Simulation summary

Formula & Space group & experimental value & Method & Remark & Calculated bandgap [eV] \\
\hline
C$_5$H$_5$Br$_3$GaN & P2$_1$/c, monoclinic & - & HSE06 hybrid DFT & - & 4.8 \\
TlNdAg$_2$S$_3$ & Pnma, orthorhombic & - & HSE06 hybrid DFT & 4f levels left out & 2.4 \\
Rb$_2$PbGeI$_6$ & Fm$\bar{3}$m, cubic & - & r2SCAN+rVV10 & - & 1.0 \\
Li$_3$Sm$_3$ZrSe$_8$ & R$\bar{3}$m, rhombohedral & - & HSE06 hybrid DFT & 4f levels left out & 1.8 \\
NaReNiP2 & I-4m2 & - & r2SCAN meta-GGA & - & 0.0 \\
magnesium orthotellurate (Mg$_3$TeO$_6$) & P2$_1$/c, monoclinic & - & HSE06 hybrid DFT & - & 5.1 \\
Hf$_4$CAs$_2$N & P$\bar{3}$m1, trigonal & - & r2SCAN meta-GGA & - & 0.0 \\
Fr$_3$Pu$_2$Cl$_8$ & P$\bar{1}$, triclinic & - & HSE06 hybrid DFT & - & 0.6 \\
CH$_5$N$_3$ & P2$_1$2$_1$2$_1$, orthorhombic & - & HSE06 hybrid DFT & - & 5.9 \\
hexagonal diamond silicon & P6$_3$/mmc, hexagonal & band gap 1.2 eV (4-layer polytype, optical transmission) & GW (G0W0 from r2SCAN) & - & 1.1 \\
Na$_2$Mg$_2$RuH$_8$ & Pbam, orthorhombic & - & HSE06 hybrid DFT & - & 4.2 \\
C$_2$H$_8$N$_4$O$_4$Se & P$\bar{1}$, triclinic & - & HSE06 hybrid DFT & - & 5.8 \\